With PBEsol+DMFT at 600 K with a fixed double counting, paramagnetic, we obtain for VCo₂Zn (Fm-3m) (double counting: fixed, kelvin: 600) a gap in the paramagnetic DMFT spectral function of 0.0 eV, a m*/m_DFT from DMFT of 1.7, a linear specific-heat coefficient γ (DMFT, per f.u.) of 18.1 mJ/(mol K²), a largest long-time local moment (z component, paramagnetic DMFT) of 0.4 Bohr magnetons and a largest instantaneous local magnetic moment along one axis from DMFT of 1.86 Bohr magnetons. Calculations on LiMgCrF6 (P42nm) (double counting: following, kelvin: 1200) with PBEsol+DMFT at 1200 K, paramagnetic yield a gap in the paramagnetic DMFT spectral function of 4.5 eV, a largest long-time local moment (z component, paramagnetic DMFT) of 2.9 Bohr magnetons and a largest instantaneous local magnetic moment along one axis from DMFT of 3.02 Bohr magnetons. With PBEsol+DMFT at 600 K, paramagnetic, we obtain for LiV₃O₆ (Pnnm) (double counting: following, kelvin: 600) (remark: probably too wide) a gap in the paramagnetic DMFT spectral function of 0.2 eV. Calculations on Fe₅B (Cmcm) (double counting: fixed, kelvin: 600) with PBEsol+DMFT at 600 K with a fixed double counting, paramagnetic yield a gap in the paramagnetic DMFT spectral function of 0.0 eV, a long-time μ_loc (DMFT) of 1.9 Bohr magnetons and a DMFT local moment μ_loc (instantaneous) of 2.39 Bohr magnetons. With PBEsol+DMFT at 600 K, paramagnetic, we obtain for Li3GeVO5 (C2/m) (double counting: following, kelvin: 600) a gap in the paramagnetic DMFT spectral function of 0.6 eV, a largest long-time local moment (z component, paramagnetic DMFT) of 1.9 Bohr magnetons and a largest instantaneous local magnetic moment along one axis from DMFT of 2.13 Bohr magnetons. With PBEsol+DMFT at 600 K with a fixed double counting, paramagnetic, we obtain for Ti₄MnBeSi₂ (I4/mcm) (double counting: fixed, kelvin: 600) a gap in the paramagnetic DMFT spectral function of 0.0 eV, a m*/m_DFT from DMFT of 1.4, a linear specific-heat coefficient γ (DMFT, per f.u.) of 23.5 mJ/(mol K²), a largest long-time local moment (z component, paramagnetic DMFT) of 0.9 Bohr magnetons and a largest instantaneous local magnetic moment along one axis from DMFT of 2.23 Bohr magnetons. Calculations on HfFe₅ (F-43m) (double counting: fixed, kelvin: 600) with PBEsol+DMFT at 600 K with a fixed double counting, paramagnetic yield a gap in the paramagnetic DMFT spectral function of 0.0 eV, a largest long-time local moment (z component, paramagnetic DMFT) of 2.5 Bohr magnetons and a largest instantaneous local magnetic moment along one axis from DMFT of 2.76 Bohr magnetons. As measured, Ti2O3 (corundum, R-3c) has a band gap of 0.1 eV (earlier experiment). Calculations on α-titanium sesquioxide (double counting: following, kelvin: 600) with PBEsol+DMFT at 600 K, paramagnetic yield a gap in the paramagnetic DMFT spectral function of 0.0 eV, a m*/m_DFT from DMFT of 1.4, a linear specific-heat coefficient γ (DMFT, per f.u.) of 7.1 mJ/(mol K²), a largest long-time local moment (z component, paramagnetic DMFT) of 0.2 Bohr magnetons and a largest instantaneous local magnetic moment along one axis from DMFT of 1.33 Bohr magnetons. As measured, FeS (P-62c) has a band gap of 0.1 eV (p-type). Calculations on ferrous sulfide (R32) (u: 6.8, double counting: following, kelvin: 600) with PBEsol+DMFT at 600 K with U = 6.8 eV, paramagnetic yield a gap in the paramagnetic DMFT spectral function of 0.0 eV, a largest long-time local moment (z component, paramagnetic DMFT) of 3.6 Bohr magnetons and a largest instantaneous local magnetic moment along one axis from DMFT of 3.64 Bohr magnetons. With PBEsol+DMFT at 600 K, paramagnetic, we obtain for BaPbMnO4 (I4mm) (double counting: following, kelvin: 600) a gap in the paramagnetic DMFT spectral function of 0.7 eV, a largest long-time local moment (z component, paramagnetic DMFT) of 2.9 Bohr magnetons and a largest instantaneous local magnetic moment along one axis from DMFT of 3.13 Bohr magnetons. With PBEsol+DMFT at 600 K, paramagnetic, we obtain for vanadium monoxide (P6₃/mmc) (double counting: following, kelvin: 600) a gap in the paramagnetic DMFT spectral function of 1.3 eV, a largest long-time local moment (z component, paramagnetic DMFT) of 2.8 Bohr magnetons and a largest instantaneous local magnetic moment along one axis from DMFT of 2.89 Bohr magnetons. Calculations on NaCo₄S₄ (I4/m) (double counting: fixed, kelvin: 600) with PBEsol+DMFT at 600 K with a fixed double counting, paramagnetic yield a gap in the paramagnetic DMFT spectral function of 0.0 eV, a m*/m_DFT from DMFT of 1.5, a linear specific-heat coefficient γ (DMFT, per f.u.) of 22.3 mJ/(mol K²), a largest long-time local moment (z component, paramagnetic DMFT) of 0.3 Bohr magnetons and a largest instantaneous local magnetic moment along one axis from DMFT of 1.50 Bohr magnetons. With PBEsol+DMFT at 600 K with J = 0.44 eV and a fixed double counting, paramagnetic, we obtain for Y₂Co₉Ni₆Cu₂ (R-3m) (j: 0.44, double counting: fixed, kelvin: 600) a gap in the paramagnetic DMFT spectral function of 0.0 eV, a m*/m_DFT from DMFT of 1.7, a linear specific-heat coefficient γ (DMFT, per f.u.) of 246.7 mJ/(mol K²), a largest long-time local moment (z component, paramagnetic DMFT) of 0.5 Bohr magnetons and a largest instantaneous local magnetic moment along one axis from DMFT of 1.44 Bohr magnetons. With PBEsol+DMFT at 600 K with no U on the anions, paramagnetic, we obtain for Ac₂NiTcO₆ (P4/mmm) (double counting: following, kelvin: 600) a gap in the paramagnetic DMFT spectral function of 0.0 eV, a largest long-time local moment (z component, paramagnetic DMFT) of 1.8 Bohr magnetons and a largest instantaneous local magnetic moment along one axis from DMFT of 2.27 Bohr magnetons. Calculations on Heusler Fe₂VAl (double counting: fixed, kelvin: 600) with PBEsol+DMFT at 600 K with a fixed double counting, paramagnetic yield a gap in the paramagnetic DMFT spectral function of 0.0 eV, a largest long-time local moment (z component, paramagnetic DMFT) of 0.0 Bohr magnetons and a largest instantaneous local magnetic moment along one axis from DMFT of 1.75 Bohr magnetons. Calculations on TiNi₄P₂ (P4₂/mnm) (double counting: fixed, kelvin: 600) with PBEsol+DMFT at 600 K with a fixed double counting, paramagnetic yield a gap in the paramagnetic DMFT spectral function of 0.0 eV, a m*/m_DFT from DMFT of 1.3, a linear specific-heat coefficient γ (DMFT, per f.u.) of 23.6 mJ/(mol K²), a largest long-time local moment (z component, paramagnetic DMFT) of 0.2 Bohr magnetons and a largest instantaneous local magnetic moment along one axis from DMFT of 1.64 Bohr magnetons. Calculations on Mn₂Co₃NiGe₂ (Pn-3m) (double counting: fixed, kelvin: 1200) with PBEsol+DMFT at 1200 K with a fixed double counting, paramagnetic yield a gap in the paramagnetic DMFT spectral function of 0.0 eV, a largest long-time local moment (z component, paramagnetic DMFT) of 3.4 Bohr magnetons and a largest instantaneous local magnetic moment along one axis from DMFT of 3.54 Bohr magnetons. Calculations on Ba4FeO5 (Pmmm) (double counting: following, kelvin: 600) with PBEsol+DMFT at 600 K, paramagnetic yield a gap in the paramagnetic DMFT spectral function of 0.9 eV, a largest long-time local moment (z component, paramagnetic DMFT) of 3.8 Bohr magnetons and a largest instantaneous local magnetic moment along one axis from DMFT of 3.86 Bohr magnetons. Calculations on Mn3Rh4As (Im-3m) (double counting: fixed, kelvin: 600) with PBEsol+DMFT at 600 K with a fixed double counting, paramagnetic yield a gap in the paramagnetic DMFT spectral function of 0.0 eV, a largest long-time local moment (z component, paramagnetic DMFT) of 3.9 Bohr magnetons and a largest instantaneous local magnetic moment along one axis from DMFT of 4.04 Bohr magnetons. Calculations on Co₅Pt₄H (I-4m2) (double counting: fixed, kelvin: 600) with PBEsol+DMFT at 600 K with a fixed double counting, paramagnetic yield a gap in the paramagnetic DMFT spectral function of 0.0 eV, a m*/m_DFT from DMFT of 3.0, a linear specific-heat coefficient γ (DMFT, per f.u.) of 194.4 mJ/(mol K²), a largest long-time local moment (z component, paramagnetic DMFT) of 1.4 Bohr magnetons and a largest instantaneous local magnetic moment along one axis from DMFT of 1.85 Bohr magnetons. With PBEsol+DMFT at 600 K with a fixed double counting, paramagnetic, we obtain for Mn₄TaS₈ (R3m) (double counting: fixed, kelvin: 600) a gap in the paramagnetic DMFT spectral function of 0.0 eV, a largest long-time local moment (z component, paramagnetic DMFT) of 4.3 Bohr magnetons and a largest instantaneous local magnetic moment along one axis from DMFT of 4.37 Bohr magnetons. With PBEsol+DMFT at 600 K with a fixed double counting, paramagnetic, we obtain for HfFeP (P-62m) (double counting: fixed, kelvin: 600) a gap in the paramagnetic DMFT spectral function of 0.0 eV, a m*/m_DFT from DMFT of 2.8, a linear specific-heat coefficient γ (DMFT, per f.u.) of 36.7 mJ/(mol K²), a largest long-time local moment (z component, paramagnetic DMFT) of 1.1 Bohr magnetons and a largest instantaneous local magnetic moment along one axis from DMFT of 1.93 Bohr magnetons. With PBEsol+DMFT at 600 K with a fixed double counting, paramagnetic, we obtain for Ni4Sb (I4/m) (double counting: fixed, kelvin: 600) a gap in the paramagnetic DMFT spectral function of 0.0 eV, a m*/m_DFT from DMFT of 1.6, a linear specific-heat coefficient γ (DMFT, per f.u.) of 14.5 mJ/(mol K²), a largest long-time local moment (z component, paramagnetic DMFT) of 0.1 Bohr magnetons and a largest instantaneous local magnetic moment along one axis from DMFT of 0.98 Bohr magnetons. Calculations on Sm₂MnVO₆ (P2₁/c) (double counting: following, kelvin: 1200) with PBEsol+DMFT at 1200 K, paramagnetic (remark: 4f levels left out; 4f moments left out) yield a gap in the paramagnetic DMFT spectral function of 0.7 eV, a largest long-time local moment (z component, paramagnetic DMFT) of 4.8 Bohr magnetons and a largest instantaneous local magnetic moment along one axis from DMFT of 4.78 Bohr magnetons.